DFT results

Within WC, CaWS4 in P2/c is found to have a m$_e$* of 1.17 m0.
Within DFT-r2SCAN, TaMn$_2$In in P4/mmm, no. 123 (spins alternating (110) planes) is found to have a net magnetic moment μ of 0.0 Bohr magnetons per atom.
Pt$_2$GaS$_3$ in Cm, no. 8 was studied in MACE-MPA-0 (machine-learned potential), where its mean atomic volume equals 19 Å^3/atom.
When Sr2FeO4 (I4/mmm) is measured, the ordered moment is 3.5 μB (for Fe, the largest in a cycloid that falls to 1.9 μB, at 1.8 K, by neutron diffraction, on a powder). Within DFT-HSE06, Sr2FeO4 in I4/mmm (spins up-up-down-down) is found to have a largest local magnetic moment (spin contribution) of 3.564 Bohr magnetons.
TiPt2S2Se4 in Cm (+3% shear strain between [100] and [010]) was studied in HSE06+D3, where its calculated VBM–CBM gap equals 1.0 eV.
Within BLYP, MgGa$_2$GeO$_6$ in R$\bar{3}$, no. 148 is found to have a mean atomic volume of 11 Å^3/atom.
Within SevenNet-0 (machine-learned potential), InAuSb in F-43m is found to have a polycrystalline P-wave velocity of 2.340 km/s, a transverse elastic wave velocity in the polycrystal of 0.390 km/s and a θ$_D$^el of 44.82 K.
Ru$_2$MoNiAl$_4$ in P4mm, no. 99 was studied in DFT-r2SCAN, where its formation energy from the elements equals -0.6 eV per atom.
Within DFT-r2SCAN, AuZn$_5$ in F$\bar{4}$3m, no. 216 is found to have a mean atomic volume of 15 Å^3/atom.
InScN$_2$ in P3m1, no. 156 was studied in DFT-PBEsol (remark: doubtful), where its static k value equals 38.
SiSb2Te4 in R-3m (R-3m order with 20% unlike pairs) was studied in DFT (LDA) (remark: doubtful: it includes the strain energy of another functional's geometry), where its formation energy from the elements equals 0.0 eV per atom.
scheelite-type barium molybdate(VI) in I4$_1$/a, no. 88 (-1.5% biaxial strain in the (001) plane) was studied in DFT-HSE06, where its relative change in the (001) interplanar spacing equals 1.529 %.
When unstrained LiLa2RuO6 (P21/c) is measured, the volume is 12.20 Å³/atom (diffraction). Within DFT-HSE06, LiLa$_2$RuO$_6$ in C2/m, no. 12 (-1.2% biaxial strain in the (001) plane) is found to have a mean atomic volume of 12 Å^3/atom.
Within BEEF-vdW, Nb$_2$Ru$_3$IrCo$_2$ in Pmm2, no. 25 (at 15 GPa) is found to have an electronic DOS in a window of about ±0.2 eV centered on the Fermi energy of 0.970 states/eV per atom.
TlAlPAs in Cm, no. 8 was studied in MACE-MPA-0 (machine-learned potential), where its formation energy from the elements equals -0.2 eV per atom.
Measurements on TiS2 (A (low-temperature solid), P-3m1) find a formation enthalpy of -407.1 kJ/mol (298 K). Within HSE06+D3(BJ), titanium disulphide in P6$_3$/mmc, no. 194 (remark: doubtful: it includes the strain energy of another functional's geometry) is found to have a formation energy from the elements of -1.4 eV per atom.
Si$_3$Ge$_7$ in I$\bar{4}$m2, no. 119 (+2.4% uniaxial strain along [100]) was studied in GFN1-xTB (tight binding), where its calculated VBM–CBM gap equals 0.0 eV.
Within HLE17, Rb3SiTe3 in C2/m (on the lattice of K3SiTe3) is found to have a calculated VBM–CBM gap of 2.2 eV.
MnCo$_7$ in I4/mmm, no. 139 was studied in PET-OMat-S (machine-learned potential) (remark: without LO-TO splitting), where its top zone-centre optical mode equals 274 1/cm.
Within DFT-PBEsol, Ba2Ca2PBiS in I4mm is found to have a formation energy from the elements of -1.3 eV per atom.
Within r2SCAN+rVV10, Pt3NiTe8 in R-3m (remark: doubtful: it includes the strain energy of another functional's geometry) is found to have a formation energy from the elements of -0.4 eV per atom.
Within SevenNet-0 (machine-learned potential), Ca$_2$TaIr$_4$Si$_3$ in P$\bar{4}$m2, no. 115 is found to have a C$_{44}$ of 37.13 GPa, a ν (Hill average) of 0.395, a polycrystalline P-wave velocity of 4.554 km/s, a transverse elastic wave velocity in the polycrystal of 1.898 km/s and a θ$_D$^el of 245.1 K.
Within DFT-PBEsol, Pd$_8$TeS in P$\bar{4}$, no. 81 is found to have a mean atomic volume of 16 Å^3/atom.
Pb$_3$Zn$_5$S$_8$ in P3m1, no. 156 (on the lattice of Pb3Cd5S8) was studied in DFT-r2SCAN, where its calculated VBM–CBM gap equals 0.6 eV.